Task: estimate the r²SCAN+rVV10 result for La4Ge2SeS [P2/m].
Answer: volume per atom 29.0 Å³/atom

Q: What does r2SCAN meta-GGA give for potassium cadmium fluoride (K4CdF6) [R-3c, no. 167]?
A: The volume per atom is 17.6 Å³/atom.

Q: What does r2SCAN meta-GGA give for K6BrF5 [C2/m, no. 12]?
A: The volume per atom is 21.6 Å³/atom.

Task: estimate the r²SCAN+rVV10 result for C8H18Cl2N6O4Pt [P-1, no. 2].
Answer: volume per atom 9.2 Å³/atom
In the lab, it shows a volume of 9.93 Å³/atom (293 K, diffraction).

Q: What does r²SCAN+rVV10 give for La3ZnN [P4/mbm]?
A: The volume per atom is 25.6 Å³/atom.

Task: estimate the r²SCAN+rVV10 result for RbCeRhS3 [P21/m].
Answer: volume per atom 26.5 Å³/atom

Q: What does r²SCAN+U give for sodium nickel fluoride (Na2NiF4) [Pbca, no. 61]?
A: The volume per atom is 12.3 Å³/atom.

Task: estimate the r2SCAN meta-GGA result for Y2Pt3Ge [R-3m].
Answer: volume per atom 18.5 Å³/atom

Q: What does r2SCAN meta-GGA give for SrRhAl4 intermetallic [Pmma, no. 51]?
A: The volume per atom is 19.8 Å³/atom.

Q: What does r²SCAN+U+rVV10 give for Ca3VCl8 [R-3m]?
A: The volume per atom is 26.0 Å³/atom.

Task: estimate the r2SCAN meta-GGA result for barium lanthanum tantalum oxide (Ba4LaTa3O12) [Im-3m, no. 229].
Answer: volume per atom 15.1 Å³/atom

Q: What does r2SCAN meta-GGA give for zirconium nickel phosphide (ZrNi5P2) [Immm, no. 71]?
A: The volume per atom is 12.2 Å³/atom.